DFT results

We ran r2SCAN+D4 on a two-dimensional (2D) nanosheet of SbS₂ [#12] (2 layers) and found that its calculated direct band gap is 1.547 eV. We ran TASK on the (110) surface of RbIn4I5 [I4/m] (7.7 Å film) and found that its calculated direct band gap is 3.838 eV. We ran HSE12s on the (100) SrAuP surface [#36] (12.0 Å film) and found that its calculated direct band gap is 0.994 eV. When the (110) CsKPdH₂ surface [#107] (12.0 Å film) is calculated with HLE17, the calculated direct band gap is 2.126 eV. When ordered Hf₀.₅Zr₀.₅SSe [#6] is calculated with HSE06+D3(BJ), the calculated direct band gap is 1.485 eV and the mh* (harmonic average over directions) is 0.323 m_0. When a sheet of W2Mo3Se10 [Cm] (1 layer) is calculated with HSE06+D3(BJ), the calculated direct band gap is 1.931 eV and the mh* (harmonic average over directions) is 0.471 m_0. Experiment gives bulk Mo0.6W0.4Se2 (alloy, P63/mmc) a smallest direct gap of 1.55 eV (single crystal, 300 K, A exciton transition energy, exciton binding not added, piezoreflectance). When the (100) GaAl₂N₃ surface [#119] (7.8 Å film) is calculated with HSE06, the calculated direct band gap is 3.498 eV. In the lab, GaAl2N3 (alloy, P63mc) shows a band gap of 4.87 eV (film, optical transmittance and reflectance). When Al₆P₅Sb [#5] is calculated with HSE06, the calculated direct band gap is 1.808 eV. When the (110) surface of Cs2Ga2As2O [C2/m] (7.6 Å film) is calculated with PBEsol, the calculated direct band gap is 1.381 eV. We ran HSE06 on the (100) BeZn₃S₄ surface [#121] (10.5 Å film) and found that its calculated direct band gap is 2.382 eV. We ran PBEsol on the (112̄0) SrHOI surface [#186] (10.5 Å film) and found that its calculated direct band gap is 3.731 eV. We ran LDA on the (112̄0) ordered Cd₀.₄Zn₀.₆S₀.₂Te₀.₈ surface [#160] (4.3 Å film) and found that its calculated direct band gap is 2.355 eV.